DFT results

Q: What does HSE give for Ti2GeO6 (P42/mnm)?
A: The calculated direct band gap is 2.97 eV and the calculated E_g (with SOC) is 2.97 eV.

Q: What does HSE give for Ho3GaS6 (Cmc2_1) (remark: 4f levels left out)?
A: The calculated direct band gap is 3.06 eV and the calculated E_g (with SOC) is 3.01 eV.
As measured, it has a band gap of 3.03 eV (powder, optical absorption edge).

Task: estimate the r²SCAN result for Zr3O3N2 (Cmcm).
Answer: mean atomic volume 14.3 Å^3/atom

Task: estimate the HSE06, of the electrons alone, at long wavelengths result for Bi4Ta2O11 (P-1).
Answer: birefringence 0.079 and real part of the refractive index 2.280

Task: estimate the TASK result for Ba3Si2B6O16 (P-1).
Answer: TASK-calculated energy separation between the lowest direct gap and the fundamental gap 0.03 eV

Task: estimate the r²SCAN result for CuAlTe2 (I-42d) (gap: HSE06, wavelength: 1550, thickness: 500).
Answer: calculated Kane energy at the minimum direct band gap 3.06 eV

Q: What does HSE give for La(CN2)F (Cmcm)?
A: The calculated direct band gap is 3.95 eV.

Task: estimate the r²SCAN result for TaMo2 (I4/mmm).
Answer: ρ_calc 12.65 g/cc, energy relative to competing phases -9 meV per atom, cohesive energy 6.56 eV/atom and DOS(E_F) 0.37 per eV per atom

Task: estimate the r²SCAN+U result for CrTiO4(SO4) (P1).
Answer: incompressibility 34 GPa

Task: estimate the r²SCAN result for Pd4Au3 (C2/m).
Answer: mean atomic volume 16.0 Å^3/atom

Q: What does r²SCAN give for ZrMnSi (Pnma)?
A: The spectral width of the hyperbolic region is 0.00 eV, the C* value in CIELAB colour space is 3, the lightness index L* is 76, the a* is -2, the b* value is 2 and the flat-surface absorptance averaged over the solar spectrum is 47 %.

Q: What does r²SCAN+rVV10 give for AsSe2 (P-3m1)?
A: The G-modulus is 13 GPa and the Young's modulus E is 36 GPa.

Task: estimate the HSE06+D3 result for Ga2Se5 (C2/c).
Answer: mean atomic volume 23.7 Å^3/atom

Task: estimate the Boltzmann equation in r²SCAN result for CaZrGeO5 (P-1).
Answer: fraction of the phonon thermal conductivity carried by interband tunneling at 300 K (r2SCAN BTE) 20.48 %, highest-to-lowest directional ratio of lattice thermal conductivity κ_l at 300 K obtained by solving the BTE with r2SCAN force constants 1.35, lowest directional κ_L at 300 K (r2SCAN) 2.32 W/mK, average phonon broadening relative to mode frequency at 300 K from the BTE with the r2SCAN functional 3.52 % and directionally averaged lattice thermal conductivity κ_L at 300 K from the r2SCAN phonon BTE 2.78 W/mK

Q: What does HSE06, of the electrons alone, at long wavelengths give for Ca2Ta2O7 (Fd-3m)?
A: The birefringence is 0.000 and the real part of the refractive index is 2.030.

Q: What does BSE on r²SCAN give for Ba3V2O8 (R-3m) (element: O, site: O1)?
A: The energy of the first O K-edge peak below the conduction band minimum (BSE) is 2.9 eV and the linear dichroism in O K-edge XAS is 3.44 Mb.